DFT results

## (112̄0) wurtzite aluminum phosphide surface, 3.9 Å thick layer
DFT (PBEsol) results
ionisation energy: 6.01 eV

## Bi₂GeSb₂Te₇ [P3̄m1], neutral V_{Te} defect (next to 6 Bi), relative to the pure elements, supercell of 36 atoms
DFT (PBEsol) results
remark: doubtful: it includes the strain energy of another functional's geometry
formation enthalpy: 2.11 eV

## Bi₂SbSe₃ [P3̄m1]
DFT (PBEsol) results
D(E) averaged from about 0.4 eV below to about 0.4 eV above EF: 0.495 states/eV per atom

## strontium lead fluoride SrPbF₄ [R3̄m]
DFT (PBE) results
cell volume per atom: 17.3 Å³ per atom

## GaAlP2 [R3m]
PET-MAD-S 1.6 (machine-learned potential) results
cell volume per atom: 20.4 Å³ per atom

## Mo2SSe2Te [P3m1]
PBE+D3(BJ) results
unit cell dimension a: 3.296 Å
lattice parameter c: 12.82 Å

## LaIrP [I41md], (110) surface, 5.8 Å film
DFT (PBEsol) results
work function φ: 3.31 eV

## BiGeSbTe₄ [R3m]
rVV10 results
unit cell dimension a: 4.392 Å
lattice parameter c: 42.01 Å
density: 6.488 g/cc
⟨dNN⟩: 3.058 Å
mean interlayer spacing ⟨d⟩: 14.00 Å

## SeTeZr [P6̄m2], Sb_{Se} defect, 1 of 8 replaced
r2SCAN+rVV10 results
D(E) averaged from about 0.4 eV below to about 0.4 eV above EF: 0.333 states/eV per atom

## Ga3AlO6 [Cm], neutral Al-on-Ga antisite (site 1 of 3), 30-atom cell
HSE06@PBE results
computed widest band gap in the vicinity of the Fermi level: 4.583 eV
computed HOMO-LUMO gap: 4.583 eV
observed: Al0.5Ga1.5O3 (alloy, monoclinic beta, C2/m): band gap = 5.15 eV (film, XPS energy loss onset)

## gallium aluminum oxide GaAl₃O₆ [R3̄], (112̄0) surface, 7.3 Å thick layer
DFT (PBEsol) results
computed lowest direct bandgap: 3.026 eV
observed: GaAl3O6 (alloy, R-3c): band gap = 7.88 eV (film, XPS energy-loss onset)

## half-Heusler TiPtGe [F-43m], (110) surface, 8.4 Å film
DFT (PBEsol) results
ionisation energy: 4.29 eV

## (010) BiBrCdS₂ surface [C2/m], 6.0 Å thick layer
DFT (r2SCAN) results
CBM depth below vacuum: 4.55 eV

## GdPd₃ intermetallic [Pm3̄m]
DFT (PBE) results
magnetic moment: 1.82 μB per atom
observed: saturation moment per atom = 1.75 μB (cubic AuCu3 type, 1.8 K, isothermal magnetisation)

## NiCu2, (010) film, about 11 Å thick, with Ag for the outermost Cu
DFT (PBEsol) results
work function φ: 4.80 eV

## Ni₄CuAuIn₆ intermetallic [Immm]
revPBE results
remark: doubtful: the average over energy may be far from the value at the Fermi level itself, and can even change the other way
D(E) averaged from about 0.4 eV below to about 0.4 eV above EF: 0.481 states/eV per atom

## CaPd2As2 [I4/mmm]
revPBE results
D(E) averaged from about 0.2 eV below to about 0.2 eV above EF: 0.383 states/eV per atom

## Ni2Cu5 [R-3m], (11-20) surface, 5.1 Å film
DFT (PBE) results
γ_surf: 1.82 J/m²

## In2GaAlSb4 [P3m1], Hg substituting for In (site 2 of 2), 1 in 8
PET-MAD-S 1.6 (machine-learned potential) results
energy of substitution: 0.81 eV

## W4As4IBr3 [Pm]
r2SCAN+D3(BJ) results
I–neighbour distance averaged over the 3 closest atoms: 2.818 Å
Br–neighbour distance averaged over the 3 closest atoms: 2.606 Å

## indium gallium sulfide InGaS₂ [R3m], two-dimensional (2D) nanosheet, 4L
PBE+D3(BJ) results
remark: doubtful
CBM depth below vacuum: 5.36 eV

## CdCl2-type cobalt(II) chloride [R3̄m]
rVV10 results
magnetic moment: 1.00 μB per atom

## calcium manganite (CaMnO₃) [Pnma], (100) surface, 8.0 Å thick layer
DFT (r2SCAN) results
remark: not the ground state; doubtful: it includes the strain energy of another functional's geometry
γ_surf: 1.33 J/m²

## Hf₃S₃Se₅Ta [Pm], two-dimensional (2D) nanosheet, 1 monolayer
PBE+D3(BJ) results
energy of cleavage: 0.45 J/m²